## zinc blende gallium(III) phosphide, (001) biaxial strain, ε = -3%
PBEsol+D3(BJ) results
strain energy E_s: 17.08 meV per atom
avg. in-plane stress (+ = tension): -4.633 GPa

## HgZn2SeTe2 [P3m1], +3% biaxial strain in the (10-10) plane
r2SCAN meta-GGA results
lattice constant c: 10.91 angstrom
density ρ: 6.181 g/cc
mean nearest-neighbor separation: 2.607 angstrom
minimum first-shell distance around Hg: 2.707 angstrom
maximum distance from Hg to its first-shell neighbors: 2.865 angstrom
out-of-plane strain normal to (10-10): -2.467 %

## Al1 Ge1 V1 [Fdd2, No. 43]
SevenNet-l3i5 (machine-learned potential) results
polycrystalline shear modulus in the Voigt-Reuss-Hill approximation: 54.65 GPa
VRH-averaged elastic modulus E: 145.6 GPa
Poisson's ratio (Voigt–Reuss–Hill average): 0.332
longitudinal acoustic velocity (polycrystalline average): 6.158 km/s
isotropic aggregate V_S: 3.090 km/s
Debye temperature Θ_D from the average sound velocity: 422.6 K

## C1 Mo1 Pb1 Sn1 [P3m1, No. 156]
GGA-PBE results
formation energy from the elements: 0.88 eV/atom

## Mo3 O12 W1 [Pm, No. 6]
rVV10 results
softest optical mode frequency at q = 0 (negative if unstable): 45.80 cm^-1

## ZrO2 (zirconium oxide) [Pa-3, No. 205], under an applied pressure of 8 GPa
GGA-PBE results
mean atomic volume: 11.5 Å³ per atom
measured: ZrO2 (P21/c) at ambient pressure: volume = 11.73 Å³/atom (298 K, diffraction)

## CuBr (cuprous bromide), 2D sheet
GGA-PBEsol results
remark: without LO-TO splitting
maximum zone-center phonon frequency (no LO-TO splitting): 185 cm^-1

## Bi2 In1 S6 Sb1, 2D sheet
PBE0@PBE results
calculated band-gap energy: 2.18 eV

## Ca1 O6 Pb1 Zr2 [Pmm2, No. 25], under an applied pressure of 2.5 GPa
DFT-LDA results
electron effective mass: 0.88 m₀

## Al1 In2 N8 Sc5 [P2, No. 3], (001) biaxial strain, ε = -1.5%
mBJ results
calculated lowest direct band-gap energy E_dir: 2.273 eV

## MnFeAs [P-62m], +0.75% biaxial strain in the (10-10) plane
GGA-PBE results
maximum site-projected spin moment: 3.085 Bohr magnetons
strain energy E_s: 1.142 meV per atom
avg. in-plane stress (+ = tension): 1.823 GPa
measured: unstrained MnFeAs (tetragonal, P4/nmm): ordered moment = 3.6 μB (for Mn, 290 K)

## Pd1 Pt1 Te4 [C2/m, No. 12], (001) biaxial strain, ε = +0.8%
GGA-PBEsol results
calculated band-gap energy: 0.00 eV

## O8 Si2 Ta1 Y1 [I-4m2, No. 119], uniaxial [100] strain of +2%
GGA-PBE results
calculated lowest direct band-gap energy E_dir: 3.417 eV

## NiAl3 (nickel trialuminide) [R-3m, No. 166], (0001) biaxial strain, ε = -0.75%
EAM (force field) results
strain energy E_s: 0.988 meV per atom
avg. in-plane stress (+ = tension): -1.537 GPa

## HfZrVN3 [P3m1], +6.75% shear strain between [11-20] and [0001]
GGA-PBEsol results
remark: doubtful
electronic density of states near the Fermi level (within about 0.2 eV): 0.510 states/eV per atom

## O4 Ti1 V1 [Cm, No. 8]
GGA-PBE results
maximum site-projected spin moment: 0.723 Bohr magnetons

## Ge3 Hf1 O8 [Immm, No. 71], uniaxial [010] strain of -1.5%
GGA-PBE results
electron effective mass: 0.24 m₀

## O8 Sc4 Si1 [C2/m, No. 12], under an applied pressure of 1.5 GPa
mBJ results
hole effective mass (harmonic mean over directions): 2.598 m₀

## WS2 (tungsten disulphide), 2D sheet, in-plane strain: -2%, biaxial
HSE06 hybrid DFT results
calculated band-gap energy: 2.49 eV

## GeSnF2I2, sheet
DFT-LDA results
mean nearest-neighbor separation: 2.633 angstrom
height difference Δz between the highest and lowest atoms: 5.908 angstrom
unit cell dimension a: 3.887 angstrom
average distance from the Ge site to its 4 nearest neighbors: 2.344 angstrom

## C1 Ge2 Si3 [P3m1, No. 156], (0001) biaxial strain, ε = +2.25%
DFT-LDA results
remark: doubtful
electronic density of states near the Fermi level (within about 0.2 eV): 0.107 states/eV per atom

## Cu3 Ga1 N1 [Pm-3m, No. 221]
DFT-LDA results
formation energy from the elements: 0.19 eV/atom

## In1 Sb1 Se2 Te1 [R3m, No. 160]
DFT-LDA results
C33: 43.82 GPa
C44: 10.15 GPa
Poisson's ratio (Voigt–Reuss–Hill average): 0.338

## α-LiMgP, uniaxial strain ∥ [110]: +1%, transverse dimensions constant
PET-OMat-S (machine-learned potential) results
strain energy E_s: 0.620 meV per atom
uniaxial tensile stress (negative in compression): 1.078 GPa